Simulation summary

magnesium selenate (MgSeO₄) in No. 63 by PBE+D3(BJ) => calculated VBM–CBM gap 2.92 eV
Co₃Fe in No. 166 by WC => calculated VBM–CBM gap 0.00 eV
2H beta-gallium selenide by HSE06 hybrid DFT => calculated VBM–CBM gap 1.71 eV; vs experiment: band gap = 2.09 eV (hexagonal)
sodium yttrium chloride (Na₃YCl₆) in No. 148 by r2SCAN meta-GGA => calculated VBM–CBM gap 5.89 eV
MoSnSe₄, freestanding sheet, at the lattice parameters of VSnSe₄ by DFT (PBEsol) => calculated VBM–CBM gap 0.00 eV
TiPt₂S₂Se₄, freestanding sheet, uniaxial strain of +1% parallel to the shortest primitive vector by GFN1-xTB (tight binding) => calculated VBM–CBM gap 0.52 eV
ScGa₃O₆ in No. 8 by optB86b-vdW => calculated VBM–CBM gap 2.83 eV
Ta₃NbO₁₀ in No. 6, +1.5% equibiaxial strain in (100) by DFT (PBEsol) => calculated VBM–CBM gap 1.58 eV
Ti₄GeSi₇ in No. 5, uniaxially strained by -1.5% along [001] by rev-vdW-DF2 => calculated VBM–CBM gap 0.00 eV
Ba2LaSbO6 in R-3 by HSE06 hybrid DFT => calculated VBM–CBM gap 5.49 eV
B20 ruthenium monosilicide, uniaxially strained by -3% along [111] by DFT (PBEsol) => calculated VBM–CBM gap 0.18 eV; vs experiment: unstrained RuSi (P213): band gap = 0.26 eV (electrical transport)
GaAlB2N4 in Amm2, -1% uniaxial strain along [100] by GW (G₀W₀@PBE) => calculated VBM–CBM gap 4.23 eV
K₂PbSnF₆ in No. 123 by HSE06@PBE => calculated VBM–CBM gap 2.78 eV
CO2 in P3221 by HSE06@PBE => calculated VBM–CBM gap 8.56 eV
M'-type yttrium tantalate, +6.75% shear deformation between [010] and [100] by DFT (PBE) => calculated VBM–CBM gap 4.07 eV; vs experiment: YTaO4 (P2/c): optical gap = 5.1 eV (at an unstated temperature, from absorption and luminescence, on a powder)
NiAl7 in P-6m2, +2.25% biaxial strain in the (0001) plane by DFT (PBE) => calculated VBM–CBM gap 0.00 eV
lead zirconate (PbZrO₃) in No. 99 by HSE06@PBE => calculated VBM–CBM gap 3.19 eV
B2 cesium chloride, -1.5% equibiaxial strain in (001) by GW (G₀W₀@LDA) => calculated VBM–CBM gap 7.82 eV; vs experiment: unstrained CsCl (Pm-3m): band gap = 8.3 eV
Y₃Sn₆N₁₁ in No. 100 by HSE06@PBE => calculated VBM–CBM gap 1.97 eV
tantalum (Ta) in No. 229, +1.12% shear deformation between [110] and [001] by revPBE => calculated VBM–CBM gap 0.00 eV; vs experiment: unstrained Ta (Im-3m): band gap = 0 eV (a metal, no gap)
NiCu2 in I4/mmm by r2SCAN meta-GGA => calculated VBM–CBM gap 0.00 eV
strontium chloride (SrCl₂) in No. 58, at the lattice parameters of CaCl₂ by HSEsol => calculated VBM–CBM gap 6.87 eV; vs experiment: unstrained SrCl2 (Fm-3m): band gap = 7.5 eV (Cl K and L2)
rubidium tetrafluoroferrate(III) (RbFeF₄) in No. 123 by HSE06 hybrid DFT => calculated VBM–CBM gap 4.77 eV
InScS3, sheet, on the lattice of BiScS3 by DFT (PBEsol) => calculated VBM–CBM gap 1.05 eV
ThCoZn4 in Cmcm by DFT (PBEsol) => calculated VBM–CBM gap 0.00 eV
NbW₃Se₆Te₂ in No. 6, uniaxially strained by +1.6% along [010] by r2SCAN meta-GGA => calculated VBM–CBM gap 0.00 eV
Sn₂Ge₆Se₅Te₃ in No. 6 by HSE06@PBE => calculated VBM–CBM gap 0.89 eV
NaVO₂ in No. 166, +1.5% equibiaxial strain in (001) by DFT (PBE) (remark: not the ground state) => calculated VBM–CBM gap 0.00 eV
Zn₄Se₃Te in No. 8 by rVV10 => calculated VBM–CBM gap 0.57 eV
MgZnO2 in P3m1, +3% biaxial strain in the (0001) plane by PBE0@PBE => calculated VBM–CBM gap 4.10 eV; vs experiment: Mg0.5Zn0.5O (alloy): band gap = 4.5 eV (film, metastable solid solution)
C49 titanium disilicide in No. 63, (010)-plane biaxial strain: +1.5%, cell clamped out of plane by vdW-DF-C09 => calculated VBM–CBM gap 0.00 eV; vs experiment: unstrained TiSi2 (C49, Cmcm): band gap = 0 eV (metallic, no gap)
BaCu₂S₃ in No. 63, at the lattice parameters of BaFe₂S₃ by DFT (PBEsol) => calculated VBM–CBM gap 0.00 eV